Within r²SCAN0, Mg2CdZnO4 in R-3m is found to have a calculated band gap Eg of 4.5 eV.

Within PBE+D3(BJ), TaPI in P-6m2 (P-6m2 order with 35% unlike pairs) is found to have a formation energy of -0.3 eV per atom.

Within r²SCAN, 1:2 ordered perovskite barium magnesium niobium oxide (-2.4% uniaxial strain along [0001]) is found to have an average electron effective mass of 0.77 m_0.

NbMoS2Se2 in P-6m2 (-3% biaxial strain in the (0001) plane) was studied in rev-vdW-DF2, where its density of states N(E) averaged over approximately EF ± 0.2 eV equals 0.509 states/eV per atom, its E(ε) − E(0) equals 26.99 meV/atom and its half-trace of the in-plane stress tensor (compression negative) equals -7.353 GPa.

Al2B4N5P in Cm (at 1.5 GPa) was studied in rVV10, where its density of states N(E) averaged over approximately EF ± 0.4 eV equals 0.091 states/eV per atom.

cubic cadmium monosulfide in F-43m (+0.75% biaxial strain in the (111) plane) was studied in GGA-PBE, where its E(ε) − E(0) equals 0.857 meV/atom and its half-trace of the in-plane stress tensor (compression negative) equals 0.698 GPa.

Within GGA-PBEsol, spinel MgIn2O4 in Fd-3m is found to have a mass density of 5.890 g/cm³, a mean nearest-neighbour distance of 2.076 Å, a lattice parameter a of 8.951 Å and an average nearest-neighbor distance at the 4-coordinate Mg site of 2.032 Å. As measured, it has a = 8.828 Å (spinel).

Within GGA-PBEsol, TaVSe5 in Pm is found to have a cell volume per atom of 27 Å³/atom.

Within GGA-PBE, Pb3S2Se in I4/mmm is found to have a bulk modulus of 50 GPa.

hexagonal MnNiGe was studied in GGA-PBE, where its net magnetization equals 1.0 μB per atom.

A sheet of MoSSe was studied in GGA-PBEsol (remark: without LO-TO splitting), where its highest optical phonon frequency at Γ equals 443 cm⁻¹.

A sheet of CuSn3O4 (+3% uniaxial strain in its plane, at right angles to a shortest lattice vector) was studied in GGA-PBEsol (remark: doubtful), where its work function Φ equals 4.9 eV.

hcp Tc in P63/mmc was studied in r²SCAN, where its density of states N(E) averaged over approximately EF ± 0.2 eV equals 0.937 states/eV per atom, its Drude ħω_p (rms average over x, y and z) equals 8.327 eV, its Drude plasma frequency for light polarized in the basal plane equals 7.721 eV, its c-axis Drude plasma frequency equals 9.423 eV, its orientationally averaged ρλ figure of merit equals 4.887 10⁻¹⁶ Ω m² and its basal-plane ρλ equals 5.629 10⁻¹⁶ Ω m².

Within r²SCAN, LiAlO2 (lithium aluminium oxide) in P41212 (remark: doubtful: it includes the strain energy of another functional's geometry) is found to have a formation energy of -2.9 eV per atom. In the lab, LiAlO2 (P41212) shows a formation enthalpy of -1190 kJ/mol (298 K, Kubaschewski's thermochemical tables).

Within GGA-PBEsol, In3Ga3PAs5 in Pmm2 (+0.75% uniaxial strain along [001]) is found to have a calculated band gap Eg of 0.0 eV.

Within GGA-PBE, Mo4AlS8 in F-43m (+1.5% biaxial strain in the (001) plane, other dimensions held) (remark: doubtful: the average over energy may be far from the value at the Fermi level itself, and can even change the other way) is found to have a density of states N(E) averaged over approximately EF ± 0.4 eV of 0.376 states/eV per atom.